At the DFT-PBEsol level, PdHg2 (P4/mmm) shows a c13 of 78.57 GPa, a c33 of 166.2 GPa, a c44 of 36.08 GPa, a ν_VRH of 0.360, a longitudinal wave velocity of the polycrystalline aggregate of 3.099 km/s and a transverse wave speed cT in a polycrystalline solid of 1.451 km/s. According to DFT (LDA), Cd1 Ga1 In1 Te4 (I-4) has a ΔEf of -0.3 eV/atom. At the DFT-PBEsol level, CsCl-type ZrRu (at 2 GPa) shows a room-temperature resistivity of 6 micro-ohm cm. At the DFT (LDA) level, Ca1 Pd5 (P6/mmm) shows a computed VBM–CBM gap of 0.0 eV. According to GW (G0W0@PBE), Hg1 Mg1 S2 (P-4m2) (-2% biaxial strain in the (001) plane) has a computed minimum direct band gap of 1.975 eV. According to vdW-DF2, Hf1 N2 Zr1 (R-3m) (on the lattice of ZrTiN2) has a computed VBM–CBM gap of 0.0 eV. At the DFT-PBEsol level, C1 Ta1 Ti1 (R3m) shows an electronic DOS in a window of about ±0.2 eV centered on the Fermi energy of 0.665 states/eV per atom, a Fermi-surface average of vF of 3.639 10⁵ m/s, a G_VRH of 45.43 GPa, an E_Hill of 126.6 GPa, a c11 of 364.8 GPa and a c12 of 137.8 GPa. According to WC, Ge4 Mo1 Nb1 (P4/mmm) has a V/N of 15 Å³/atom. According to SevenNet-0 (machine-learned potential), B2 YZn (Pm-3m) (-2% biaxial strain in the (001) plane) has a V/N of 23 Å³/atom. Measurements on unstrained YZn (Pm-3m) find a volume of 22.56 Å³/atom (diffraction). At the DFT-PBEsol level, K2IF (P4/mmm) (remark: doubtful: the cell and its end members may not have kept one structure) shows a ΔE_mix vs. Fm-3m KI and Fm-3m KF of 262.3 meV atom⁻¹. At the AM05 level, Al1 Ir2 Ta1 (P4/mmm) shows a ΔEf of -0.8 eV/atom. According to DFT (r2SCAN), RuNiSi4 (P4/mmm) has a lowest zone-center optical phonon frequency (negative if imaginary) of 133.8 cm-1. At the DFT (LDA) level, 2H graphite (carbon) (-1% biaxial strain in the (0001) plane) shows a V/N of 8 Å³/atom. As measured, unstrained C (P63/mmc) has a volume of 8.82 Å³/atom (diffraction). At the DFT-PBEsol level, Co2 Hf1 Si2 (I4/mmm) shows a lattice parameter a of 3.689 Å, a cell parameter along the c axis of 9.523 Å, a ρ_calc of 9.034 g cm⁻³, an average nearest-neighbour interatomic distance of 2.342 Å and an average distance from Hf to its 16 nearest neighbors of 2.932 Å. According to DFT-PBEsol, BeTe (F-43m) has a ν_VRH of 0.225, a longitudinal wave velocity of the polycrystalline aggregate of 4.724 km/s, a transverse wave speed cT in a polycrystalline solid of 2.816 km/s and a Debye characteristic temperature from elastic data of 330.7 K. At the DFT-PBEsol level, rock-salt ScS (Fm-3m) (+2% biaxial strain in the (111) plane) (remark: doubtful) shows a room-temperature resistivity of 33 micro-ohm cm. When unstrained ScS (Fm-3m) is measured, the resistivity is 20 μΩ cm (300 K).